r²SCAN+rVV10 gives the (100) surface plane of bismuth iridate pyrochlore a work function of 4.76 eV.
r²SCAN predicts that Fe<sub>i</sub> in cubic ScHf<sub>3</sub>N<sub>4</sub> [Pm-3m, cubic] has a volume that one added Fe atom takes up of 15.4 Å³ and a change of the cell's net moment with one Fe atom added of 0.00 μB.
r²SCAN predicts that monoclinic indium tantalate has a depth of the self-trapped electron's level of 0.67 eV, an electron self-trapping energy of 0.04 eV and a depth of the level of an electron self-trapped on Ta of 0.00 eV.
r²SCAN gives rhombohedral ScNbN<sub>2</sub> [R-3m, rhombohedral] a volume of 10.9 Å³ per atom.
r²SCAN predicts that orthorhombic RhSiTe [Pbca, orthorhombic] has a formation energy of -0.56 eV per atom.
r²SCAN gives monoclinic LaMoN<sub>3</sub> [C2/c, monoclinic] a shear modulus of 38 GPa and a Young's modulus of 100 GPa.
r²SCAN+U predicts that tetragonal perovskite potassium chromium trifluoride has a calculated least direct gap of 2.04 eV.
r²SCAN gives monoclinic Co<sub>6</sub>Ga<sub>19</sub> [C2/m, monoclinic] a magnetic moment of 0.00 μB per atom.
the study of doping limits (r²SCAN, against HSE06's band edges) predicts that tetragonal Cu<sub>2</sub>BeSiTe<sub>4</sub> [I-42m, tetragonal] has a n-type doping limit below the conduction-band bottom of 0.695 eV and a p-type doping limit above the valence-band top of -0.25 eV.
r²SCAN gives tetragonal V<sub>2</sub>In [I4/mmm, tetragonal] an elongation of the equilibrium shape of 1.02, a flatness of the equilibrium shape of 1, a share of the equilibrium shape on its main form of face of 23 %, a mean surface energy of the equilibrium shape of 1.78 J/m², a formation energy of a 5 nm particle of 0.198 eV per atom and a sphericity of the equilibrium shape of 0.97.
r²SCAN gives triclinic Zn<sub>7</sub>Hf<sub>8</sub>SbF<sub>48</sub> [P-1, triclinic] (remark: the magnetic order is undecided) a magnetic moment of 0.02 μB per atom.
r²SCAN+D4 predicts that the (01-18) surface plane of rhombohedral YB [R-3m, rhombohedral] has a work function of 2.83 eV.
HSE06 gives TlMgAsO4·6H2O [Pmn21] a calculated least direct gap of 6.06 eV.
r²SCAN predicts that the (011) surface plane of monoclinic LaNiGa [P2<sub>1</sub>/c, monoclinic] (no spin) has a surface energy of 1.16 J/m².
LDA gives the (10-13) surface plane of hexagonal BaAuGa [P6<sub>3</sub>/mmc, hexagonal] a surface energy of 0.55 J/m².
r²SCAN predicts that the (0001) surface plane of gray antimony (Sb) has a surface energy of 0.15 J/m².
the study of a defect (r²SCAN+rVV10, against HSE06's band edges) gives Zn<sub>i</sub> in rhombohedral tellurium disulfide [R-3m, rhombohedral] a defect's formation energy in mid-gap, under the growth that favours it of -0.07 eV and an interstitial's formation energy in mid-gap, from its element of -2.02 eV.
r²SCAN, against HSE06's band edges gives Sc<sub>Ti</sub> in monoclinic Ga<sub>2</sub>Ti<sub>2</sub>O<sub>7</sub> [P2<sub>1</sub>/c, monoclinic] a defect's donor level, below the conduction-band bottom of 3.55 eV, a defect's acceptor level, above the valence-band top of 1.52 eV and a defect's deepest level, from the nearer band edge of 1.52 eV.
r²SCAN+U gives Ca7Ce8Re8TlH48 [F-43m] a volume of 11.1 Å³ per atom.
r²SCAN gives monoclinic Hf<sub>15</sub>RuSi<sub>16</sub> [Cm, monoclinic] a shear modulus of 87 GPa and a Young's modulus of 220 GPa.
r²SCAN predicts that Sc8MgC5 [C2/m] has a density of 3.10 g/cm³, an energy above competing phases of -12 meV/atom, a cohesive energy of 5.73 eV/atom and a states at Fermi level of 0.31 per eV per atom.
r²SCAN+rVV10 gives Vac<sub>Te</sub><sup>0</sup> in monoclinic Sc<sub>5</sub>SbTe<sub>5</sub> [C2/m, monoclinic] a change of the net moment by a vacancy of 0.00 μB.
r²SCAN predicts that trigonal MgAs<sub>2</sub>O<sub>6</sub> [P-31m, trigonal] has a shear modulus of 91 GPa and a Young's modulus of 228 GPa.
r²SCAN+rVV10 gives trigonal gallium(III) sulfide [P-3m1, trigonal] a volume of 19.1 Å³ per atom. When Ga2S3 (Cc) is measured, the volume is 21.34 Å³/atom (294 K, diffraction).
r²SCAN predicts that orthorhombic Y<sub>2</sub>Cu<sub>3</sub> [Cmcm, orthorhombic] has a density of 6.24 g/cm³, an energy above competing phases of 16 meV/atom, a cohesive energy of 4.22 eV/atom and a states at Fermi level of 0.60 per eV per atom.
r²SCAN predicts that CsMn2P2 [I4/mmm] has a volume of 24.4 Å³ per atom. Measurements on it find a volume of 23.87 Å³/atom (diffraction).
r²SCAN predicts that the (010) surface of TiAlSi [Cmcm] has a work function of 4.28 eV.
r²SCAN predicts that orthorhombic La<sub>3</sub>Si [Pnma, orthorhombic] (remark: the magnetic order is undecided) has a magnetic moment of 0.24 μB per atom.
r²SCAN predicts that the (110) surface plane of tetragonal HfNi<sub>4</sub>As<sub>2</sub> [P4<sub>2</sub>/mnm, tetragonal] (no spin) has a surface energy of 1.54 J/m².
r²SCAN gives cubic RuRh<sub>3</sub> [Pm-3m, cubic] a density of 12.46 g/cm³, an energy above competing phases of 44 meV/atom, a cohesive energy of 5.62 eV/atom and a states at Fermi level of 1.14 per eV per atom.
r²SCAN predicts that CaNb15N16 [Fmm2] has a bulk modulus of 314 GPa.
r²SCAN+rVV10 predicts that SrAl2O4 [C2] has a volume of 13.6 Å³ per atom. Experiment gives SrAl2O4 (P21) a volume of 13.71 Å³/atom (diffraction).